Simulation summary

Ca3Mg2Cu2As4 (P-3m1)
functional: r2SCAN
cell volume per atom: 21.3 Å^3/atom

Na2HgSe2 (I4/mmm), +1.6% biaxial strain in the (001) plane
functional: r2SCAN
εzz (z normal to the (001) plane): -0.266 %

In2Ti6O (Fm-3m)
functional: PET-OMAD-S (machine-learned potential)
Voigt–Reuss–Hill shear modulus: 46.28 GPa
VRH-averaged elastic modulus E: 123.7 GPa
elastic stiffness coefficient c11: 158.9 GPa
elastic stiffness coefficient c12: 108.9 GPa
elastic stiffness coefficient c44: 69.81 GPa
νH: 0.336

GaY2Te (R-3m), lattice fixed to that of La2GaTe
functional: r2SCAN
calculated band gap: 0.00 eV

ordered K0.5Na0.5CaIBr2 (Amm2)
functional: r2SCAN
E_f: -2.12 eV atom⁻¹

ordered Pb2HgSe1.5Te1.5 (Cm)
functional: SOGGA
calculated band gap: 0.00 eV

Au2ScLuO6 (P2/m), biaxially strained by +3% in the (100) plane
functional: r2SCAN
strain energy per atom: 25.77 meV atom⁻¹
mean in-plane stress σ∥ (positive = tensile): 9.815 GPa

Mg4CsPAs2 (P4/mmm), +2% equibiaxial strain in (100), other strain components zero
functional: PBEsol
lowest Γ-point phonon frequency excluding acoustic modes (imaginary reported as negative): 32.71 cm⁻¹

SnSb2O6 (C2/c)
functional: HISS+SOC
electron effective mass: 0.56 mₑ

TiHfS3Se (P3m1)
functional: r²SCAN+rVV10
E_f: -1.66 eV atom⁻¹

ordered Mg0.5Hg0.5O (R-3m)
functional: SG4
εs: 8.9

WCo2Si2 (Fmmm)
functional: PBEsol+DMFT
maximum long-time d-shell magnetic moment in the paramagnetic phase: 0.152 Bohr magnetons
instantaneous d-shell moment (maximum over sites): 1.327 Bohr magnetons
quasiparticle mass enhancement factor m*/mb: 1.220

AgCuSrBa (F-43m), lattice fixed to that of BaSrPdAg
functional: PBEsol
electron-phonon resistivity at 300 K: 27.8 μΩ·cm

TiTaN2 (Pmma), lattice fixed to that of TaMoN2
functional: r2SCAN
λe-ph: 0.610
electron mean free path at room temperature: 3.630 nm

ordered KIn0.5Ga0.5S2 (I-4)
functional: SCAN0
calculated direct band gap: 4.200 eV

TiCu2Al2 (I4/mmm)
functional: r²SCAN+rVV10
DOS near EF (about ±0.2 eV): 0.333 states/eV per atom
spin polarization near the Fermi level: 20.61 %
max. atomic spin moment ms: 0.708 Bohr magnetons

titanite-type CaSi2O5 (C2/c)
functional: r2SCAN
εs: 9.8

CuNaC2 (P4/mmm)
functional: B3PW91
cell volume per atom: 18.1 Å^3/atom

ordered Zr0.5Ti0.5B2 (P6/mmm), superlattice with 1/1 periodicity
functional: PBEsol
ρλ figure of merit for c-axis transport: 31.79 10⁻¹⁶ Ω m²

Hf2B (R3m)
functional: r²SCAN+SOC
DOS near EF (about ±0.2 eV): 0.542 states/eV per atom

CdCa2AsSb (Cmc21)
functional: r2SCAN
electron effective mass: 0.16 mₑ

CsKBr2 (Fm-3m), on the lattice of RbKBr2
functional: PBEsol
lowest Γ-point phonon frequency excluding acoustic modes (imaginary reported as negative): 85.26 cm⁻¹
one-third of the trace of the high-frequency dielectric tensor: 3.232
zero-frequency electronic refractive index (directional average): 1.798
ne − no: 0.000

CdSiPAs (I212121)
functional: r2SCAN
cell volume per atom: 22.5 Å^3/atom

SbAlF6 (R-3)
functional: PBEsol
lowest Γ-point phonon frequency excluding acoustic modes (imaginary reported as negative): 95.98 cm⁻¹

NS2 (Im-3)
functional: HSE06+D3(BJ)
calculated direct band gap: 1.009 eV

MoTaC2 (R3m)
functional: PBEsol
DOS near EF (about ±0.2 eV): 0.389 states/eV per atom
average vF: 4.952 10⁵ m/s
Voigt–Reuss–Hill shear modulus: 199.3 GPa
VRH-averaged elastic modulus E: 501.7 GPa
elastic stiffness coefficient c11: 589.4 GPa
elastic stiffness coefficient c12: 167.6 GPa

GaCuMg2Se4 (I-42m)
functional: PET-OMat-S (machine-learned potential)
Voigt–Reuss–Hill shear modulus: 21.30 GPa
VRH-averaged elastic modulus E: 56.17 GPa
elastic stiffness coefficient c11: 68.96 GPa
elastic stiffness coefficient c12: 42.83 GPa
elastic stiffness coefficient c13: 42.41 GPa
elastic stiffness coefficient c33: 72.07 GPa

HfSnSSe3 (P3m1)
functional: sX-LDA
calculated direct band gap: 1.639 eV

cristobalite-type PNO (I212121)
functional: DD-r²SCANH
calculated band gap: 8.43 eV

sulfur (S) (Cmme)
functional: r²SCAN+D3(BJ)
cell volume per atom: 24.3 Å^3/atom
measured: S (Fddd): volume 25.32 Å³/atom (diffraction)

Cu2MgGeTe4 (I-42m), at 4 GPa
functional: r2SCAN
lowest Γ-point phonon frequency excluding acoustic modes (imaginary reported as negative): 39.32 cm⁻¹

ScSBr (C2/m)
functional: HSE06+D3
calculated direct band gap: 3.857 eV